- Zr5Sn3B (P63/mcm): DFT (r2SCAN) volume per atom 21 A^3/atom
- NiPd2Te2 (Ibam, #72): DFT (r2SCAN) volume per atom 19 A^3/atom
- Fe13O15 (P-1, #2): r2SCAN+U volume per atom 11 A^3/atom
- cubic PbHfO3 (Pm-3m): DFT (r2SCAN) volume per atom 14 A^3/atom; vs expt.: PbHfO3 (Pbam): volume = 14.12 Å³/atom (diffraction)